Computed values

CuSO4 (space group Pnma) by PBEsol → theoretical Eg 0.4 eV
ZrSe3 (space group P21/m) by r²SCAN+rVV10 → a-axis length 5.438 angstrom, lattice parameter b 3.762 angstrom, c lattice constant 9.494 angstrom, unit cell parameter beta 97.56 °; vs measured: a = 5.415, b = 3.753, c = 9.473 Å (295 K, powder X-ray diffraction, on the paper's own axes)
Ca10Ge16B6O51 (space group Pba2) by BLYP → average volume per atom 12 Å3/atom
galena (PbS) by OFR2 → E_form -0.6 eV per atom; vs measured: formation enthalpy -100.4 kJ/mol (298 K)
TlCuSe2 (space group I-42d) by PBEsol → average volume per atom 25 Å3/atom; vs measured: volume 24.81 Å³/atom (diffraction)
ZrAu2 (space group I4/mmm) by LAK → E_form -0.5 eV per atom
cubic RbBH4 (space group F-43m) by vdW-DF-cx → aggregate shear modulus 8.05 GPa, Young's modulus (isotropic average) 20.0 GPa, ν (polycrystalline) 0.241, C11 32.9 GPa, C12 2.9 GPa, C13 2.9 GPa
Na2SiO3 (space group Cmc21) by PBE0 → average volume per atom 13 Å3/atom; vs measured: volume 12.58 Å³/atom (diffraction)
KZn4(BO3)3 (space group P2/c) by r²SCAN0 → E_form -2.2 eV per atom
orpiment (As2S3) (space group P21/c), on the r2SCAN+rVV10 structure by G0W0 and the Bethe-Salpeter equation, for the lowest exciton, which may be dark or indirect (remark: estimated for the indirect exciton, with the direct one at 2.96 eV) → theoretical Eg^opt 2.73 eV; vs measured: band gap 2.7 eV (monoclinic alpha (orpiment), optical absorption)
LaNiC2 (space group Amm2) by rev-vdW-DF2 → E_form -0.3 eV per atom
h-LuMnO3 (space group P63cm) by r²SCANh → theoretical Eg 2.1 eV; vs measured: band gap 1.1 eV (single crystal, onset of optical conductivity)